HSE06 predicts that RbMg6(BF4)F12 (space group C2/m) has a calculated E_g of 8.66 eV.
As measured, Sn1 Yb1 (P4/mmm) has a volume of 27.06 Å³/atom (diffraction). PBEsol predicts that tetragonal Sn1 Yb1 (space group P4/mmm, No. 123) has an atomic volume of 25.4 Å^3/atom.
a calculation of effective masses (r2SCAN on HSE06's structure, without spin-orbit coupling) gives Mg3BeS4 (space group Pmn21) a splitting between the top two valence bands at the VBM of 0.05 eV.
r2SCAN+D4 predicts that the (11-20) facet of trigonal Ga1 I1 Te1 (space group P3m1, No. 156) has a surface formation energy of 0.31 J/m2.
HSE06 gives orthorhombic Ag1 La1 O3 (space group Pbcm, No. 57) a calculated minimum direct energy gap of 2.74 eV.
PBEsol predicts that hexagonal Al3 Sc5 (space group P63/mcm, No. 193) has a calculated E_g of 0.00 eV.
r2SCAN gives the (001) facet of tetragonal Mn3 N1 (space group I4/mmm, No. 139) (remark: on the first side of (001), O next to Mn, H to N) a H2O dissociated-state energy with the fragments next to each other (r2SCAN meta-GGA) of -0.18 eV.
HSE06 gives hexagonal Ba1 Ge3 O9 Zr1 (space group P-6c2, No. 188) a calculated minimum direct energy gap of 5.67 eV and a calculated energy gap including spin-orbit interaction of 5.55 eV.